According to PBEsol, tetragonal Fe2Pt3Pd3 (P4mm) (+0.8% biaxial strain in the (001) plane) has a theoretical bandgap energy of 0.0 eV. According to PBE0@PBE, monoclinic Mg2CdZnSe4 (Pm) (+1% uniaxial strain along [100]) has a theoretical bandgap energy of 3.1 eV. According to HSE06@PBE, K2TaNbO6 (Amm2) has a theoretical bandgap energy of 5.9 eV. In the lab, KTa0.5Nb0.5O3 (alloy) shows a band gap of 3.6 eV. At the LAK level, tetragonal K2NaScF6 (P4/mmm) shows a theoretical bandgap energy of 5.7 eV. At the SCAN level, TaCr2 (P63/mmc) (+2.4% biaxial strain in the (11-20) plane) shows a theoretical bandgap energy of 0.0 eV. According to PBEsol, orthorhombic PbSi2CGe2 (Imm2) has a theoretical bandgap energy of 0.0 eV. According to HSE06@PBE, polar orthorhombic zirconia (+1% biaxial strain in the (001) plane) has a theoretical bandgap energy of 5.9 eV. Experiment gives unstrained ZrO2 (phase not stated) a band gap of 5.8 eV (indirect). At the RPBE+D3 level, monoclinic GeSi4C5 (Cm) (+1.5% uniaxial strain along [010]) shows a theoretical bandgap energy of 1.4 eV. At the r²SCAN+rVV10 level, trigonal GeSi2 (P-3m1) shows a theoretical bandgap energy of 0.7 eV. According to GLLB-SC, monoclinic SnGeSiN4 (Pm) (-1.5% biaxial strain in the (100) plane) has a theoretical bandgap energy of 2.9 eV. At the PBEsol level, cubic ZrC (zirconium carbide) (F-43m) (on the lattice of SnC) shows a theoretical bandgap energy of 0.4 eV. At the HSE06@PBE level, hexagonal InGaO3 (-1% biaxial strain in the (0001) plane) shows a theoretical bandgap energy of 3.2 eV. In the lab, unstrained InGaO3 (β-Ga2O3 type, C2/m) shows a band gap of 3.3 eV (approximate). At the GW (G0W0@PBEsol) level, hexagonal La2O3 (lanthanum oxide) (P6/mmm) shows a theoretical bandgap energy of 2.7 eV. As measured, La2O3 (P-3m1) has a band gap of 5.4 eV (single crystal, optical absorption edge). According to r²SCAN+rVV10, TaSTe (P-6m2) has a theoretical bandgap energy of 0.0 eV. According to PBEsol, trigonal Ta3Co2NiSi3 (P3m1) has a theoretical bandgap energy of 0.0 eV. At the r²SCAN+D3(BJ) level, trigonal MoTiSe2Te2 (P3m1) shows a theoretical bandgap energy of 0.0 eV.